Computed values

We ran r2SCANh on NiTc2O8 in P-3, #147 and found that its volume per atom is 16 Å^3/atom. When Hf3Si4AsTe in Amm2, #38 is calculated with r2SCAN, the volume per atom is 19 Å^3/atom. We ran r2SCAN+rVV10 on Ba6WH6O6 in R-3 and found that its volume per atom is 19 Å^3/atom. We ran r2SCAN on CaThC3 in Cmcm, #63 and found that its volume per atom is 17 Å^3/atom. When Cu2MgGeSe4 in Pmn2_1, #31 is calculated with r2SCAN, the volume per atom is 23 Å^3/atom. When molybdic oxide in P2_12_12_1, #19 is calculated with r2SCAN, the volume per atom is 17 Å^3/atom. Experimentally, MoO3 (Pnma) has a volume of 12.68 Å³/atom (293 K, diffraction). We ran r2SCAN on K7SrAl8O15N in P-1 and found that its volume per atom is 14 Å^3/atom. We ran r2SCAN on Mn4Si3P in R3 and found that its volume per atom is 12 Å^3/atom. When Cs2GaTaSe4S in C2, #5 is calculated with r2SCAN+rVV10, the volume per atom is 31 Å^3/atom. When Ca2ZnH6 in P42/mnm is calculated with HSEsol, the volume per atom is 13 Å^3/atom. We ran r2SCAN on LaRuGe in Pnma and found that its volume per atom is 20 Å^3/atom. When Mn2ZnN in Cmcm, #63 is calculated with r2SCAN, the volume per atom is 12 Å^3/atom.